Pt5B2 (P-1), neutral Pt interstitial, 28-atom cell by HSE => N(E) within ~0.4 eV of E_F 0.325 states/eV per atom
(112̄0) Sc₂AsTe surface (P6₃/mmc), 9.8 Å thick layer by HSE => vacuum work function 3.6 eV
CsRb2MgBr5 (Immm), (100) surface, 7.9 Å film by HISS => E_vac − E_VBM 6.3 eV
(001) Pt₄In surface (Imma), 20.8 Å thick layer by HISS (remark: doubtful: it includes the strain energy of another functional's geometry) => specific surface energy 1.7 J m⁻²
(100) Ag₂CuPS₄ surface (I4̄), 13.8 Å thick layer by HSE => E_vac − E_VBM 6.4 eV
2H-TaS₂ (P6₃/mmc), Te_S, 1-in-16 replacement by LDA (remark: doubtful: it includes the strain energy of another functional's geometry) => substitution energy 1.4 eV
LaIr2 (Fd-3m) by MACE-MPA-0 (machine-learned potential) => average volume per atom 19 Å³ per atom; vs experimental value: volume = 18.92 Å³/atom (diffraction)
pyrochlore Lu₂Sn₂O₇ by WC (remark: doubtful: it includes the strain energy of another functional's geometry) => formation energy from the elements -2.7 eV per atom
Zr₂TiIr₂RhIn₃ (Amm2) by PET-MAD-S 1.6 (machine-learned potential) => average volume per atom 18 Å³ per atom
(110) Zr₂RuPd surface (P4/mmm), 9.1 Å thick layer by GGA-PBEsol => vacuum work function 4.0 eV
SrPdTe (P6̄m2), v_Te× (site 2 of 2), 36-site supercell by HSE => N(E) within ~0.4 eV of E_F 0.032 states/eV per atom
Sr₂HfZrO₆ (I4/m) by HSE => theoretical density 6.551 g/cm^3, average nearest-neighbour interatomic distance 2.179 Å, cell parameter a 5.750 Å, lattice parameter c 8.295 Å, mean nearest-neighbour (NN) distance of hafnium for a coordination number of 6 2.068 Å, mean nearest-neighbour (NN) distance of zirconium for a coordination number of 6 2.087 Å